First-principles data

At the r²SCAN level, alpha-LiSiON shows a first-order pressure coefficient of the electronic gap of 73.1 meV/GPa, a computed band gap volume deformation potential of -8.06 eV, a computed dE_g^dir/d ln V of -9.16 eV and a B of 110 GPa.

At the r²SCAN level, Pb2EuAl3O8 (Pn-3m, no. 224) shows a first-order pressure coefficient of the electronic gap of 12.8 meV/GPa, a computed band gap volume deformation potential of -1.32 eV, a computed dE_g^dir/d ln V of -1.47 eV, a logarithmic volume derivative of the magnetic moment of 0.14 and a B of 103 GPa.

According to r2SCAN+rVV10, Nb3TeICl6 (P3m1, no. 156) has a first-order pressure coefficient of the electronic gap of 6.4 meV/GPa, a computed band gap volume deformation potential of -0.13 eV, a computed dE_g^dir/d ln V of -0.13 eV and a B of 19.6 GPa.

At the r²SCAN level, Bi24V2O41 (P222, no. 16) shows a first-order pressure coefficient of the electronic gap of -51.2 meV/GPa, a computed band gap volume deformation potential of 2.89 eV and a B of 56.5 GPa.

At the r2SCAN+rVV10 level, Ba2SrSnSe4 (P2/m, no. 10) shows a first-order pressure coefficient of the electronic gap of -102 meV/GPa, a computed band gap volume deformation potential of 4.58 eV, a computed dE_g^dir/d ln V of 0.52 eV and a B of 45.1 GPa.

According to r2SCAN+rVV10, Sn2SiF8 (C2/m) has a first-order pressure coefficient of the electronic gap of -78.9 meV/GPa, a computed band gap volume deformation potential of 1.69 eV, a computed dE_g^dir/d ln V of 1.83 eV and a B of 21.4 GPa.

According to r²SCAN, La3BeSbS7 (P63, no. 173) has a first-order pressure coefficient of the electronic gap of -100 meV/GPa, a computed band gap volume deformation potential of 4.62 eV, a computed dE_g^dir/d ln V of 4.62 eV and a B of 46.1 GPa.

According to r²SCAN, CuAuIn2S4 (Fmm2, no. 42) has a first-order pressure coefficient of the electronic gap of 52.2 meV/GPa, a computed band gap volume deformation potential of -2.73 eV, a computed dE_g^dir/d ln V of -2.73 eV and a B of 52.3 GPa.

At the r2SCAN+U level, CaNiVO(PO4)2 (Pnma) shows a first-order pressure coefficient of the electronic gap of 1.9 meV/GPa, a computed band gap volume deformation potential of -0.16 eV, a computed dE_g^dir/d ln V of -0.27 eV, a logarithmic volume derivative of the magnetic moment of 0.05 and a B of 85.9 GPa.

According to r²SCAN, RbV3O6(SeO3)2 (P63, no. 173) has a first-order pressure coefficient of the electronic gap of -2.3 meV/GPa, a computed band gap volume deformation potential of 0.08 eV, a computed dE_g^dir/d ln V of 0.07 eV and a B of 35.1 GPa.

According to r²SCAN, Zn3(AsO4)2 (P21/c) has a first-order pressure coefficient of the electronic gap of 24.3 meV/GPa, a computed band gap volume deformation potential of -2.46 eV, a computed dE_g^dir/d ln V of -2.89 eV and a B of 101 GPa.

At the r²SCAN level, calcium titanium oxide (Cmcm, no. 63) shows a first-order pressure coefficient of the electronic gap of 14.2 meV/GPa, a computed band gap volume deformation potential of -2.71 eV, a computed dE_g^dir/d ln V of -2.74 eV and a B of 191 GPa. Measurements on CaTiO3 (Pnma) find a bulk modulus of 171 GPa (high-pressure diffraction).

At the r²SCAN level, Rb4BeO3 (P-1, no. 2) shows a first-order pressure coefficient of the electronic gap of 166 meV/GPa, a computed band gap volume deformation potential of -5.18 eV, a computed dE_g^dir/d ln V of -5.18 eV and a B of 31.3 GPa.

At the r²SCAN level, La2Ti3O9 (C2/m, no. 12) shows a first-order pressure coefficient of the electronic gap of 13.6 meV/GPa, a computed band gap volume deformation potential of -2.73 eV and a B of 201 GPa.

At the r²SCAN level, Sr2FeN2 (P-1, no. 2) shows a first-order pressure coefficient of the electronic gap of -8.9 meV/GPa, a computed band gap volume deformation potential of 0.65 eV, a computed dE_g^dir/d ln V of 1.17 eV, a logarithmic volume derivative of the magnetic moment of 0.39 and a B of 73.0 GPa.

At the r²SCAN level, Y4N2Te2S (C2/m) shows a first-order pressure coefficient of the electronic gap of -32.0 meV/GPa, a computed band gap volume deformation potential of 2.07 eV, a computed dE_g^dir/d ln V of 1.38 eV and a B of 64.7 GPa.